First-principles data

NaIBr2 in #194 by HISS → calculated smallest valence-to-conduction band gap at the same k-point 2.852 eV, hole effective mass m_h* harmonically averaged over directions 1.464 m0, isotropic shear modulus μ (Hill approximation) 2.44 GPa, Hill-averaged Young's modulus 6.87 GPa, C11 12.57 GPa, C12 6.27 GPa
LaRhTe in #216, same cell size and shape as ScRhTe by HSE → calculated smallest valence-to-conduction band gap at the same k-point 1.581 eV
AgGaSeTe in #9, at p = 3 GPa by HSEsol → calculated smallest valence-to-conduction band gap at the same k-point 1.306 eV
Cs2AuCl in #63 by MVS → calculated smallest valence-to-conduction band gap at the same k-point 0.558 eV
ordered Ba0.5Ca0.5As in #187, ε_[1-100] = -2%, uniaxial by HSE → calculated smallest valence-to-conduction band gap at the same k-point 1.013 eV, strain energy per atom 2.384 meV per atom, tension-positive uniaxial stress -1.194 GPa
CaO2 (calcium peroxide) in #63, -3% biaxial strain parallel to (001) by HSE → calculated smallest valence-to-conduction band gap at the same k-point 5.283 eV, strain energy per atom 15.04 meV per atom, average of the two in-plane principal stresses (tension taken as positive) -5.752 GPa
ordered AlAs0.4Sb0.6 in #119, -1% biaxial strain parallel to (001) by HSE → calculated smallest valence-to-conduction band gap at the same k-point 1.421 eV
CaMg2P2 in P-3m1, -3.6% uniaxial strain along [0001], other dimensions held by B3PW91 → calculated smallest valence-to-conduction band gap at the same k-point 3.624 eV, strain energy per atom 9.795 meV per atom, tension-positive uniaxial stress -3.964 GPa
AlPS4 (aluminum thiophosphate) in #82 by GGA-PBEsol → calculated smallest valence-to-conduction band gap at the same k-point 2.494 eV
MgTe in F-43m, +2% uniaxial strain along [110] by HSE → calculated smallest valence-to-conduction band gap at the same k-point 3.174 eV [lab value: unstrained MgTe (F-43m): band gap = 3.6 eV]
RbKSe5 in #8 by LC-ωPBE → calculated smallest valence-to-conduction band gap at the same k-point 5.787 eV
LiLu2NbO6 in R3 by HSE03+SOC → calculated smallest valence-to-conduction band gap at the same k-point 5.345 eV